| compound | symmetry | case | expt. | functional | remark | work function Φ [eV] |
|---|---|---|---|---|---|---|
| IrO2 | - | (100) film, about 11 Å thick, with Se for the outermost O | - | r2SCAN+SOC | - | 5.1 |
| PtAl(1 1 0) slab | No. 123 | 9.0 Å thick film | - | PBEsol | - | 4.9 |
| WMoN2(11-20) slab | No. 187 | 7.1 Å thick film | - | PBEsol | - | 4.5 |
| BeSiCTe | No. 160 | nanosheet, 4 monolayers | - | LDA | doubtful | 5.2 |
| Cu2GaAl2(11-20) slab | No. 156 | 6.2 Å thick film | - | PBEsol | - | 4.5 |
| Pt2Al3(10-10) slab | No. 164 | 3.7 Å thick film | - | PBEsol | - | 4.6 |
| B19 MoIr(1 0 0) slab | No. 51 | 11.1 Å thick film | - | r2SCAN+rVV10 | - | 4.9 |
| 1T-platinum(IV) selenide | No. 164 | nanosheet, 4 monolayers | - | PBE+D3(BJ) | - | 4.7 |
| PtTe(10-11) slab | No. 166 | 13.5 Å thick film | - | PW91 | - | 4.7 |
| aluminium(0 0 1) slab | - | 6.1 Å thick film | work function 4.41 eV (fcc, (001) face) | r2SCAN | - | 4.5 |
| NbS2 | P63/mmc | sheet, 2 layers | - | PBE+D3(BJ) | - | 6.1 |
| 6R-TaS2 | R3m | sheet, 1 layer | TaS2 (P63/mmc): work function 5.6 eV | rev-vdW-DF2 | - | 6.1 |
| germanium monoarsenide | - | Al-on-Ge substitution (Al(Ge)) (site 3 of 3) in a sheet, 5.56% Al-doped | - | LDA | - | 5.6 |
| TiHfCN(1 1 0) slab | No. 123 | 9.0 Å thick film | - | PBE | - | 3.2 |
| L11 NiCu(10-10) slab | - | 4.3 Å thick film | - | RPBE | - | 4.6 |
| TaNbP2(1 0 0) slab | No. 44 | 10.0 Å thick film | - | PBEsol | - | 4.7 |